DFT results

[AM05] HfZrO4 in P21, (001) surface, 10.5 Å film: calculated smallest direct gap = 2.783 eV
[HSE06@PBE] Mg1 O1 in Fm-3m, No. 225, (0 0 1) face, t_film = 6.2 Å: calculated smallest direct gap = 5.111 eV [experimental value: bulk Mg1 O1 (magnesia, Fm-3m): band gap 7.8 eV]
[HSE] wurtzite AlN in P63mc, No. 186: calculated smallest direct gap = 5.377 eV [experimental value: band gap 6.0 eV (wurtzite, 300 K)]
[PBE0@PBE] wurtzite GaN in P63mc, No. 186, (11-20) face, t_film = 11.1 Å: calculated smallest direct gap = 3.785 eV [experimental value: bulk GaN (wurtzite, P63mc): band gap 3.4 eV (optical)]